Computed values

With GGA-PBEsol, we obtain for CaMgGa3 (space group I-4m2) a cell volume per atom of 20.3 Å3/atom.
With GGA-PBEsol, we obtain for Pt2Ge2TeS (space group P21) a cell volume per atom of 18.7 Å3/atom.
With HSE06+D3, we obtain for PbCl4 (lead tetrachloride) (space group I-42m) (at 3 GPa) a cell volume per atom of 26.7 Å3/atom. Measurements on PbCl4 (C2/c) at ambient pressure find a volume of 30.40 Å³/atom (150 K, diffraction).
With DFT-LDA, we obtain for Au (space group R-3m) a cell volume per atom of 16.8 Å3/atom. In experiments on Au (Fm-3m), the volume is 16.88 Å³/atom (293 K, diffraction).
With HSE, we obtain for Sr2Mg2Ag4AlIn3 (space group Cm) a cell volume per atom of 24.7 Å3/atom.
Calculations on SiO2 (silica) (space group P21/c) with PET-OMAD-S (machine-learned potential) yield a cell volume per atom of 15.1 Å3/atom. When SiO2 (P3121) is measured, the volume is 12.62 Å³/atom (diffraction).
Calculations on Pd2NiSn (space group Fm-3m) with SevenNet-0 (machine-learned potential) yield a cell volume per atom of 15.7 Å3/atom.
With DFT-LDA, we obtain for I (iodine) (space group P2/c) (+1% equibiaxial strain in (001)) a cell volume per atom of 38.4 Å3/atom. Experimentally, unstrained I (Cmce) has a volume of 41.15 Å³/atom (100 K, diffraction).
With DFT-LDA, we obtain for InSbS3 (space group C2/m) (-1% equibiaxial strain in (100)) a cell volume per atom of 23.0 Å3/atom.
With Stillinger-Weber (force field), we obtain for Zn3S2Se (space group R3m) a cell volume per atom of 20.9 Å3/atom.
Calculations on R-niobium pentoxide with TM yield a cell volume per atom of 14.1 Å3/atom. When Nb2O5 (C2/m) is measured, the volume is 14.64 Å³/atom (diffraction).
With PET-OMat-S (machine-learned potential), we obtain for BeZn4S3Te2 (space group R3m) a cell volume per atom of 22.6 Å3/atom.
Calculations on Cd4Hg2S3Te2Se (space group Cm) with PET-OMAD-S (machine-learned potential) yield a cell volume per atom of 28.4 Å3/atom.
With MACE-MPA-0 (machine-learned potential), we obtain for TaRuNiCu (space group I-4m2) a cell volume per atom of 13.7 Å3/atom.
Calculations on LaCuGe (space group P-6m2) with r2SCAN+SOC yield a cell volume per atom of 22.0 Å3/atom.
Calculations on CdIn3Ga8 (space group P-4m2) with GGA-PBEsol yield a cell volume per atom of 20.5 Å3/atom.